Computed values

Calculations on F substituting for O in Sc2Ti2Sn2O (I4/mmm) (1 in 5) with HSE06 hybrid DFT (remark: doubtful: the cells may differ in a second way, such as a distortion that only some of them made, so their differences needn't come from the stated change) yield a near-Fermi-level density of states (DOS, window half-width ≈ 0.4 eV) of 0.606 states/eV per atom. Calculations on the (10-10) surface of La3RhIn3Sn2 (P-62m) (6.6 Å film) with PET-OMat-S (machine-learned potential) yield a specific surface energy of 0.68 J m⁻². With rev-vdW-DF2, we obtain for tetragonal SrCu4Sn2(1 0 1) surface (I4/mcm) (14.0 Å slab) a work function of 3.96 eV. Calculations on tetragonal Zn4CdS4Se (I-4) with Stillinger-Weber (force field) yield an average volume per atom of 21.5 Å^3/atom. With DFT (PBEsol), we obtain for monoclinic Cd3Zn3S4Se2 (Cm) an average volume per atom of 22.8 Å^3/atom. Calculations on tetragonal Ce2Pd2Pb (P4/mbm) with r2SCAN meta-GGA yield a near-Fermi-level density of states (DOS, window half-width ≈ 0.2 eV) of 2.328 states/eV per atom. With HSE06 hybrid DFT, we obtain for tetragonal Ti3Cu4 (I4/mmm) a near-Fermi-level density of states (DOS, window half-width ≈ 0.4 eV) of 0.309 states/eV per atom, a near-EF spin polarization of -6.02 % and a largest atomic spin magnetic moment of 0.514 μ_B. Experiment gives Ti3Cu4 (I4/mmm) an ordered moment of 0.17 μB (single crystal, for Ti, 5 K, single-crystal neutron diffraction). Calculations on tetragonal Mg2Au3Bi(1 1 0) surface (P4/mmm) (7.1 Å slab) with r²SCAN+SOC yield a work function of 4.11 eV. With r2SCAN meta-GGA, we obtain for a Zr-on-Sc substitution (5-fold site) in hexagonal Sc5Te3 (P6_3/mcm) (substituted fraction x = 1/20) a lattice parameter a of 8.524 angstrom, a lattice constant c of 5.781 angstrom, an average bond length at the dopant site (5 nearest neighbors) of 2.980 angstrom and a volumetric strain based on volume per atom of -0.171 %. With HSE06+D3(BJ), we obtain for an atomically thin sheet of triclinic NbSe2IBr (P-1) (1L nanosheet) (remark: doubtful: it includes the strain energy of another functional's geometry) a heat of formation of -0.79 eV atom⁻¹. With DFT (PBEsol), we obtain for Sr2Au2Sb (P4/mbm) a near-Fermi-level density of states (DOS, window half-width ≈ 0.4 eV) of 0.431 states/eV per atom, a Hill-averaged shear modulus GH of 21.58 GPa, a VRH-averaged elastic modulus E of 57.02 GPa, an elastic constant C11 of 77.35 GPa, an elastic constant C12 of 43.77 GPa and an elastic constant C13 of 38.36 GPa. Calculations on monoclinic Au3O4 (P2_1/c) with HSE06 hybrid DFT yield a calculated band gap of 0.00 eV. Calculations on monoclinic Ga2SeS (P2/m) with r²SCAN+D4 yield an average volume per atom of 23.2 Å^3/atom. With vdW-DF3-opt1, we obtain for a (110)-oriented film of Ta3NbMn2 (thickness ≈ 9 Å, indexed as {110} in the underlying cubic cell) a near-Fermi-level density of states (DOS, window half-width ≈ 0.2 eV) of 1.079 states/eV per atom. Calculations on monoclinic Eu2CN2Cl2(1 0 0) surface (C2/m) (14.2 Å slab) with HSE06 hybrid DFT yield an ionization potential of 2.81 eV. With PET-MAD-S 1.6 (machine-learned potential), we obtain for Al substituting for B in Ca2IrB (R3m) (1 in 13) a ΔE_sub of -0.57 eV.